GeSi4C5 (space group I-4m2, tetragonal) by GFN1-xTB (tight binding) => average volume per atom 11.5 Å³ per atom
CdBeZn2Se2Te2 (space group Cmm2, orthorhombic) by GGA-PBE => average volume per atom 26.2 Å³ per atom
Co-Pd compound CoPd (space group P-6m2, hexagonal) by PET-OMat-S (machine-learned potential) => average volume per atom 13.4 Å³ per atom
barium iron sulfide BaFe2S4 (space group I4/m, tetragonal), uniaxial [001] strain of -0.5% by AM05 => average volume per atom 19.5 Å³ per atom
magnesium zinc oxide MgZn3O4 (space group P3m1, trigonal), -1.6% biaxial strain parallel to (0001) by rigid-ion Morse (force field) => average volume per atom 11.6 Å³ per atom
Fe-Co-Pt compound Fe6CoPt (space group P4/mmm, tetragonal), +2% biaxial strain parallel to (001) by EAM (force field) => average volume per atom 11.6 Å³ per atom
Ti7NiSi8 (space group Cm), -4.5% biaxial strain in the (001) plane by GGA-PBE => average volume per atom 14.2 Å³ per atom
strontium hafnium titanium oxide Sr2HfTiO6 (space group P4/m, tetragonal), uniaxial [001] strain of -1.5% by SevenNet-0 (machine-learned potential) => average volume per atom 13.1 Å³ per atom
potassium copper gallium hydride K2CuGaH6 (space group Fm-3m, cubic), under 3 GPa by PET-OMAD-S (machine-learned potential) => average volume per atom 10.0 Å³ per atom
lead cadmium selenide PbCdSe2 (space group R-3m, rhombohedral), +1.5% biaxial strain parallel to (0001) by GGA-PBEsol => average volume per atom 25.6 Å³ per atom
Ga2AsSb (space group P-4m2, tetragonal), under 2 GPa by PBE+D4 => average volume per atom 25.0 Å³ per atom
niobium monoarsenide (space group Fm-3m, cubic) by GGA-PBE => average volume per atom 18.3 Å³ per atom [observed: NbAs (I41md): volume = 17.39 Å³/atom (diffraction)]
Nb3WMo3 (space group R3m), +3% biaxial strain in the (0001) plane by PET-OMAD-S (machine-learned potential) => average volume per atom 17.4 Å³ per atom
Co-Ni-Cu-Al compound CoNiCuAl3 (space group Amm2, orthorhombic) by r²SCAN => average volume per atom 11.9 Å³ per atom
zinc-blende SiGe (space group F-43m) by GGA-PBE => average volume per atom 22.1 Å³ per atom
Co2Pd3Si10 (space group I4/mmm), -0.8% biaxial strain in the (001) plane by vdW-DF => average volume per atom 15.7 Å³ per atom
19H-carborundum (space group P3m1, trigonal), +2.25% biaxial strain parallel to (11-20) by CHGNet 0.3.0+D3(BJ) (machine-learned potential) => average volume per atom 10.5 Å³ per atom [observed: unstrained SiC (P3m1): volume = 10.34 Å³/atom (diffraction)]
titanium tantalum carbide Ti4TaC5 (space group I4/mmm, tetragonal) by GGA-PBEsol => average volume per atom 10.1 Å³ per atom
magnesium mercury sulfide MgHgS2 (space group P-4m2, tetragonal), -1.2% biaxial strain parallel to (001) by PET-MAD-S 1.6 (machine-learned potential) => average volume per atom 24.2 Å³ per atom
W-Mo compound WMo5 (space group C2/m, monoclinic), +3% biaxial strain parallel to (100) by r²SCAN => average volume per atom 16.3 Å³ per atom
Cd2AsH (space group P4/mmm, tetragonal) by r²SCAN => average volume per atom 18.3 Å³ per atom
rubidium niobium oxide Rb3NbO8 (space group I-42m, tetragonal), -1.5% biaxial strain parallel to (100) by GGA-PBE => average volume per atom 17.4 Å³ per atom
cadmium zinc sulfide CdZn3S4 (space group R3m, rhombohedral) by MACE-MPA-0 (machine-learned potential) => average volume per atom 21.6 Å³ per atom
tin silicide SnSi2 (space group Imm2, orthorhombic) by DFT-LDA => average volume per atom 23.8 Å³ per atom
lead zirconate titanate 50/50 (space group I4mm, tetragonal) by GGA-PBE => average volume per atom 14.1 Å³ per atom
Mg2SSe (space group R3m) by GGA-PBE => average volume per atom 24.9 Å³ per atom
lead zinc telluride Pb2ZnTe3 (space group I4/mmm, tetragonal) by GGA-PBE => average volume per atom 32.2 Å³ per atom
BaSrNBr (space group R3m, rhombohedral), uniaxial [0001] strain of +2.4% by GGA-PBEsol => average volume per atom 26.5 Å³ per atom
cubic GeTe (space group Fm-3m) by GGA-PBEsol => average volume per atom 25.6 Å³ per atom [observed: volume = 27.27 Å³/atom (diffraction)]
C15 LuFe2 (space group Fd-3m), spins ferromagnetic by GGA-PBEsol => average volume per atom 14.5 Å³ per atom
gallium aluminum nitride Ga3AlN4 (space group Pm, monoclinic), Pm-ordered, unlike-pair fraction 38% by SevenNet-0 (machine-learned potential) => average volume per atom 11.4 Å³ per atom
CoPt2Ni2Si4 (space group P3m1), -1% uniaxial strain along [0001] by SevenNet-0 (machine-learned potential) => average volume per atom 14.0 Å³ per atom